Ag2 Cs1 Na1 Se2 (space group P-3m1) by DFT-PBEsol → elastic constant C44 15.14 GPa, Hill-averaged Poisson ratio 0.297, polycrystalline longitudinal sound velocity 3.123 km/s, v_t (polycrystal) 1.677 km/s, Debye temperature derived from elastic moduli 188.4 K
Ge2 Pb3 Si1 (space group Imm2), fixed Sn3Ge2Si cell by DFT-r2SCAN → DOS within ~0.2 eV of E_F 0.079 states/eV per atom
Ag2 Al2 Se3 Te1 (space group C2), -3% biaxial strain in (001), no Poisson relaxation by DFT-r2SCAN → average nearest-neighbor distance ⟨d_NN⟩ 2.447 Å, d_min(Al–first shell) 2.364 Å, longest center-to-vertex distance in the Al coordination polyhedron 2.571 Å
Al1 In1 N4 Sc2 (space group R3m), +1.5% (0001) biaxial strain by DFT-r2SCAN → E_strained − E_unstrained 7.292 meV per atom, ⟨σ_∥⟩ (tension positive) 7.251 GPa
Ca2 Cd1 O3 (space group Immm) by DFT-PBEsol → orientationally averaged effective hole mass (harmonic average) 1.467 m_e
Al3 Mo2 Ni1 (space group R-3m) by PET-OMat-S (machine-learned potential) → B_0 158 GPa
Ba2 Zn1 (space group I4/mmm) by PET-OMAD-S (machine-learned potential) → formation enthalpy -0.09 eV atom⁻¹
Cu2SnO2 (space group C2/c) by DFT-r2SCAN → average volume per atom 13.8 Å³/atom
Cr1 Ir5 (space group P-62m) by DFT-r2SCAN → DOS within ~0.2 eV of E_F 0.780 states/eV per atom
Fe1 Hg1 N1 Ni2 (space group P4/mmm) by SevenNet-l3i5 (machine-learned potential) → average volume per atom 11.6 Å³/atom
Hf1 Zn7 (space group Fm-3m) by DFT-HSE06 → formation enthalpy -0.01 eV atom⁻¹
Ba3 S4 Sr1 (space group R-3m), fixed SrPb3S4 cell by DFT-PBEsol (remark: without LO-TO splitting) → highest optical phonon frequency at Γ 291 cm^-1
cobalt metaphosphate (space group P-31m) by DFT-r2SCAN (remark: not the ground state) → maximum spin magnetic moment on a single atom 2.696 μ_B
Pt1 Se2 Te2 Zr1 (space group Cm) by HSE06+D3(BJ) → average volume per atom 23.5 Å³/atom
In3GaBi4S4 (space group P1) by r2SCAN+D3(BJ) → average volume per atom 29.4 Å³/atom
titanium monosilicide (space group P4/mmm) by DFT-PBEsol (remark: without LO-TO splitting) → highest optical phonon frequency at Γ 364 cm^-1
B2 Cd1 O6 Si1 (space group R-3) by DFT-HSE06 → computed E_gap 6.11 eV
AgAuO2 (space group Pmmm) by DFT-r2SCAN → formation enthalpy -0.16 eV atom⁻¹
Al1 Ga1 In2 S4 (space group Cm), +1% biaxial strain in (010), no Poisson relaxation by DFT-PBEsol → E_strained − E_unstrained 1.219 meV per atom, ⟨σ_∥⟩ (tension positive) 0.822 GPa
Nb1 S4 Sc1 (space group P2/c) by DFT-HSE06 → lattice parameter along the a axis 5.745 Å, lattice constant b 7.114 Å, unit-cell parameter c 6.220 Å, mass density 3.477 g/cc, average nearest-neighbor distance ⟨d_NN⟩ 2.413 Å, conventional unit-cell parameter β 91.30 degrees
nickel oxide (space group R-3m), -0.75% uniaxial deformation along [11-20] by DD-PBE0 → maximum spin magnetic moment on a single atom 1.422 μ_B [expt.: unstrained NiO (rhombohedral, R-3m): ordered moment = 2 μB (for Ni, neutron diffraction)]
In1 S3 Sb1 (space group Cmc2_1), -1.2% uniaxial deformation along [010] by r2SCAN+D3(BJ) → E_strained − E_unstrained 0.409 meV per atom, uniaxial stress (tension positive) -0.470 GPa
As1 Pd1 Sr1 (space group P6_3/mmc) by DFT (LDA) → DOS within ~0.2 eV of E_F 0.711 states/eV per atom
AgGaSTe (space group I212121) by DFT-PBEsol (remark: without LO-TO splitting) → highest optical phonon frequency at Γ 313 cm^-1
Y1 Zn2 Zr1 (space group P4/mmm) by MS1 → average volume per atom 20.3 Å³/atom
Al2 Cu1 Ni2 (space group P3m1) by DFT-r2SCAN → c-axis resistivity–mean free path product 11.22 10⁻¹⁶ Ω m²
wurtzite-kesterite copper zinc silicon sulfide by PET-MAD-S 1.6+D3(BJ) (machine-learned potential) → average volume per atom 17.6 Å³/atom [expt.: Cu2ZnSiS4 (Pmn21): volume = 18.26 Å³/atom (296 K, diffraction)]
S4 Te1 Zn5 (space group I-4m2) by rev-vdW-DF2 → formation enthalpy -0.82 eV atom⁻¹
Ge1 O8 Si3 (space group Cc) by mBEEF → computed E_gap 5.71 eV
Bi2 Ga1 In1 (space group P3m1) by DFT-HSE06 → computed E_gap 0.00 eV
La1 P2 Pt2 Sr1 (space group P-3m1) by rSCAN → DOS within ~0.2 eV of E_F 0.196 states/eV per atom
Ba2CaSnTe4 (space group P2/m), on the lattice of Sr2CaSnTe4 by HISS+SOC → computed min. direct gap 2.179 eV